1. C₆Cl₄O₂ in P2₁/c, monoclinic, biaxial ε∥ = +0.75%, (001) plane: HSE06+D3 cell length a 8.761 angstrom, unit-cell parameter b 5.882 angstrom, c-axis length 8.680 angstrom, ρ 1.901 g/cc, mean distance to the closest neighbouring atom 1.413 angstrom, distance from oxygen to the closest atom in its first coordination shell 1.212 angstrom [observed: C6Cl4O2 (P21/c): a = 8.575, b = 5.69, c = 8.7 Å (single crystal, 100 K, single-crystal X-ray diffraction, on the paper's own axes)]
2. manganese telluride MnTe₂ in R3̄m, rhombohedral, -2.4% equibiaxial strain in (0001), other strain components zero: rMS-RPBEl total magnetic moment per atom 1.02 μB/atom